HSE run on LaNiO2 [P4/mmm] finished: mean atomic volume = 13.1 A^3/atom
GGA-PBEsol run on tetragonal WSi2 [I4/mmm] finished: mean atomic volume = 13.4 A^3/atom; vs measured: volume = 13.48 Å³/atom (diffraction)
r²SCAN+D4 run on B2 RuTi [No. 221] finished: mean atomic volume = 14.3 A^3/atom; vs measured: volume = 14.42 Å³/atom (diffraction)
vdW-DF3-opt2 run on orthorhombic palladium disulfide [No. 61] finished: mean atomic volume = 18.9 A^3/atom; vs measured: volume = 18.99 Å³/atom (diffraction)